First-principles data

Ge2 N2 O1 (Cmc2_1), neutral oxygen interstitial, pure-element reservoirs, 30-atom supercell by PBE (remark: doubtful: it includes the strain energy of another functional's geometry) => E_form 1.1 eV
Mo3InTe3 (P63/m) by PBE => bulk modulus B0 33 GPa
theta-Al2O3 (C2/m), nitrogen replacing oxygen (site 2 of 3), sublattice concentration 1/18 by PBEsol => total spin moment ms of the cell 1 μ_B
InGa2P3 (P63mc), neutral In vacancy, 36-atom cell by r2SCAN => largest atomic spin magnetic moment 0.380 μ_B
Cd2 Ga2 Ge1 O8 Zn1 (Cm) by PBE => cell volume per atom 12 Å³/atom
Al1 As2 Ga4 Sb3 (R3m), neutral arsenic vacancy (next to 4 Ga), pure-element reservoirs, 30-atom supercell by PBE => E_form 2.6 eV
Al1 As4 Ga3 (P3m1), (11-20)-oriented surface, 4.0 Å thick film by WC => IP 5.5 eV
FeB-type TiSi, (100)-oriented surface, 9.7 Å thick film by PBEsol => mean nearest-neighbor separation 2.442 Å, film thickness measured between the outermost atomic centers 8.075 Å, closest atom–atom distance 2.368 Å
Ge2SeTe (Cm), (010) surface, 10.1 Å film by PBEsol => E_vac − E_CBM 4.3 eV
cubic CdS (F-43m), (110)-oriented surface, 10.5 Å thick film by PBE+D3(BJ) => E_vac − E_CBM 4.4 eV; vs experimental value: CdS (P63mc): electron affinity 4.5 eV (n-type)
cubic perovskite YAlO3 by PBE => cell volume per atom 10 Å³/atom; vs experimental value: YAlO3 (P63/mmc): volume 12.34 Å³/atom (diffraction)
Fe2 Pd1 Pt1 (Pmmm), (110)-oriented surface, 6.5 Å thick film by PBEsol => γ_surf 2.0 J m⁻²
Mo1 S3 Se3 W2, iodine replacing selenium (site 3 of 3) in a sheet, 16.7% I doping by PBE => thickness between the outermost atoms 3.838 Å, ⟨d⟩ from the doped site to its 3 NNs 2.854 Å, ΔA_atom/A_atom 0.882 %
B3 Re7 (P6_3mc), sulfur replacing boron, 16.7% S doping by r2SCAN => cell parameter a 7.558 Å, unit-cell edge length c 4.950 Å, ⟨d⟩ from the doped site to its 6 NNs 2.304 Å, relative change in mean atomic volume 2.598 %
LuTiO3Cl (C2/m) by CHGNet 0.3.0+D3(BJ) (machine-learned potential) => cell volume per atom 14 Å³/atom
chalcopyrite CdSiAs2 (I-42d) by r2SCAN => highest zone-center phonon frequency of the computed cell 385.2 cm-1